First-principles data

At the PBEsol level, Ta6PdPt (Pm-3) shows a calculated E_gap of 0.0 eV.

According to PBEsol, Sr9Cd4Bi9 (No. 55) (-1% (010) biaxial strain) has a near-Fermi-level density of states (DOS, window half-width ≈ 0.4 eV) of 0.266 states/eV per atom, a strain energy per atom of 1.261 meV atom⁻¹ and an avg. in-plane stress (+ = tension) of -0.642 GPa.

According to GW (G0W0@PBE), Tl3AsS3 (No. 160) (+0.8% (0001) biaxial strain) has a calculated E_gap of 1.3 eV.

At the PBEsol level, HfV2C2 (R-3m) shows a near-Fermi-level density of states (DOS, window half-width ≈ 0.2 eV) of 0.436 states/eV per atom.

At the HSE06 level, geikielite (magnesium titanate) shows a lattice parameter a of 5.043 Å, a c lattice constant of 13.87 Å, a calculated density of 3.920 g/cm³, an average nearest-neighbor distance of 1.898 Å, a shortest center-to-vertex distance in the Ti coordination polyhedron of 1.860 Å and a longest Ti–X distance (X = first-shell neighbor) of 2.088 Å. As measured, it has a = 5.052, c = 13.893 Å (ilmenite, 298 K) and a density of 4 g/cm³.

At the PBEsol level, YFeC2 (No. 129) shows an elastic stiffness c44 of 68.10 GPa, a ν_VRH of 0.297, a longitudinal acoustic velocity (polycrystalline average) of 7.126 km/s, a polycrystalline transverse sound velocity of 3.830 km/s and a Debye temperature from elastic constants of 570.2 K.

At the PET-OMAD-S (machine-learned potential) level, PbMgSe2 (No. 26) shows an E_f of -0.8 eV per atom.

At the G0W0+BSE level, NaSnCl3 (sodium tin trichloride) (No. 1) (constrained to the AgSnCl3 lattice) shows a binding energy E_b of the lowest-energy direct exciton of 1.100 eV, a lowest optically allowed excitonic transition energy of 4.168 eV and a n_BSE(589 nm) of 1.952.

At the optPBE-vdW level, Fe3Zn (No. 225) shows an average volume per atom of 12 Å^3/atom.

According to PET-OMat-S (machine-learned potential), InB3P3As (No. 8) has a G_VRH of 58.84 GPa, an aggregate Young's modulus Y (VRH) of 148.2 GPa, a ν_VRH of 0.260, a Vickers hardness predicted by an empirical model of 8.884 GPa, a longitudinal acoustic velocity (polycrystalline average) of 6.566 km/s and a polycrystalline transverse sound velocity of 3.742 km/s.

According to PBEsol, BaSrGeS4 (No. 11) has a hole effective mass (harmonic mean over directions) of 0.568 m_e.

According to DD-r2SCANH, C6Cl4S4 (No. 14) (uniaxial [001] strain of +2.4%) has a calculated E_gap of 3.2 eV.

According to SevenNet-l3i5 (machine-learned potential), ZrTa2WC4 (No. 12) has a lowest optical phonon frequency at Γ (imaginary shown as negative) of 58.03 cm⁻¹.

According to MACE-MPA-0 (machine-learned potential), Sr2Au2Bi (No. 71) (remark: doubtful: it relaxed to a cell whose proportions differ from the given one's by over 8%) has an average volume per atom of 30 Å^3/atom.

According to HSE12s, ordered TiS1.5Te0.5 (No. 156) (at 6 gigapascals) has a near-Fermi-level density of states (DOS, window half-width ≈ 0.2 eV) of 0.244 states/eV per atom.

According to r2SCAN, Cd2GeSiN4 (I-42m) has an average volume per atom of 12 Å^3/atom.

At the LDA level, Rb3K2HgSb2 (No. 166) shows a near-Fermi-level density of states (DOS, window half-width ≈ 0.2 eV) of 0.490 states/eV per atom.

At the r2SCAN level, Sn3GeSi2 (C222) shows a calculated E_gap of 0.4 eV.

According to HSE06, In5SiS4 (No. 87) has a calculated E_gap of 0.0 eV.

At the rev-vdW-DF2 level, ordered Cd0.5Zn0.5CuO2 (No. 47) shows an E_f of -0.8 eV per atom.

At the r2SCAN level, Ta3WTi2C6 (P-3m1) (+1% uniaxial strain along [11-20]) shows a near-Fermi-level density of states (DOS, window half-width ≈ 0.4 eV) of 0.319 states/eV per atom, a strain energy per atom of 1.680 meV atom⁻¹ and an applied uniaxial stress (σ > 0 for tension) of 4.918 GPa.

According to r2SCAN, Ta3ZnN (No. 63) has an E_f of -0.6 eV per atom.

According to LDA, SrAsF (No. 63) (remark: doubtful: the k-mesh, or the interpolation on it, may be too coarse) has a near-Fermi-level density of states (DOS, window half-width ≈ 0.2 eV) of 0.138 states/eV per atom.

According to DSH, MgYNO (No. 29) (constrained to the MgLaNO lattice) has a calculated E_gap of 3.7 eV.

At the r2SCAN level, Hf2HgC (No. 63) shows a near-Fermi-level density of states (DOS, window half-width ≈ 0.2 eV) of 0.263 states/eV per atom.

According to HSE06+D3, CO2 (carbon dioxide) (No. 62) (at 3 gigapascals) has a lattice parameter a of 8.619 Å, a unit-cell edge length b of 4.897 Å, a c lattice constant of 3.508 Å, a calculated density of 1.974 g/cm³, an average nearest-neighbor distance of 1.161 Å and a shortest center-to-vertex distance in the O coordination polyhedron of 1.161 Å. Measurements on CO2 (solid, Pa-3) at ambient pressure find a density of 1.53 g/cm³.

According to non-SCC DFTB+LJ (tight binding), C10H22 (decane) (No. 2) (at 0.5 gigapascals) has a calculated E_gap of 15.0 eV.

According to CAM-B3LYP, ordered CdSe0.2Te0.8 (No. 119) has an incompressibility of 44 GPa.

According to PET-OMat-S (machine-learned potential), Zn3Al2S5Se (R3) (+1% biaxial strain in the (0001) plane) has an average volume per atom of 22 Å^3/atom.

According to PBEsol, SrMnTeO6 (P312) has a calculated E_gap of 1.1 eV.

At the r2SCAN level, Ge3Si4C3 (Cm) (at 16 GPa) (remark: doubtful: the k-mesh, or the interpolation on it, may be too coarse) shows a near-Fermi-level density of states (DOS, window half-width ≈ 0.2 eV) of 0.110 states/eV per atom.

At the r2SCAN level, rocksalt vanadium nitride (at 4 gigapascals) shows an average volume per atom of 9 Å^3/atom. In the lab, VN (Fm-3m) at ambient pressure shows a volume of 8.77 Å³/atom (diffraction).